Simulation summary

With r2SCAN meta-GGA, we obtain for trigonal YCuSn (P3m1, no. 156) a mean atomic volume of 22 Å³/atom.
Calculations on NiCuBeSi (P4/nmm) with r2SCAN meta-GGA yield a computed energy gap of 0.0 eV.
With QSGW with the vertex, we obtain for monoclinic LiOsO4 (C2/m, no. 12) an Eg (QSGW with vertex corrections) of 2.38 eV and a vertex-corrected QSGW direct band gap of 2.46 eV.
Calculations on orthorhombic YPdGa (Pnma, no. 62) with GGA-PBE yield a mean atomic volume of 20 Å³/atom.
Calculations on trigonal S2O3Cl4 (P3, no. 143) with rev-vdW-DF2 yield a mean atomic volume of 25 Å³/atom.
Calculations on Rb2NiI4 (P4/mmm) with HSE06 hybrid DFT yield a computed energy gap of 1.9 eV.
Calculations on triclinic KV3O5 (P1, no. 1) with r²SCAN+U yield a mass density of 4.20 g/cm3 and a formation energy with respect to competing phases of 9 meV per atom.
Calculations on tetragonal Na2TiN2 (P4_2/mcm, no. 132) with HSEsol yield an enthalpy of formation of -0.7 eV per atom.
With GGA-PBE, we obtain for cubic TmCuSn (F-43m, no. 216) an enthalpy of formation of -0.6 eV per atom.
With DD-r²SCANH with spin-orbit coupling, we obtain for orthorhombic RbCuZrS3 (Cmcm, no. 63) a computed energy gap of 1.7 eV. Experiment gives it a band gap of 1.44 eV (diffuse reflectance).
Calculations on orthorhombic La3Fe4O12 (Pmm2, no. 25) with r²SCAN+U yield a magnetization M of 0.0 μB/atom.
Calculations on orthorhombic YAcPtS3 (Cmcm, no. 63) with HSE06 hybrid DFT yield a computed energy gap of 1.4 eV.
Calculations on BeCO3 (Ama2) with PBE0 yield an enthalpy of formation of -2.0 eV per atom. Measurements on BeCO3 (phase not stated) find a formation enthalpy of -245 kcal/mol (298.15 K).
With r²SCAN+U, we obtain for tetragonal lead manganite (PbMnO3) (P4mm, no. 99) a computed energy gap of 0.0 eV.
With GGA-PBE, we obtain for cubic Ba4Fe3GeO12 (Im-3, no. 204) a magnetization M of 0.6 μB/atom.
Calculations on cubic U3Ni20B6 (Fm-3m, no. 225) with r2SCAN meta-GGA (remark: the magnetic order is undecided) yield a largest atom-resolved magnetic moment of 1.25 μ_B, a magnetic polarization J of 0.14 T and an abs((N_↑ − N_↓)/(N_↑ + N_↓)) at EF of 13 %.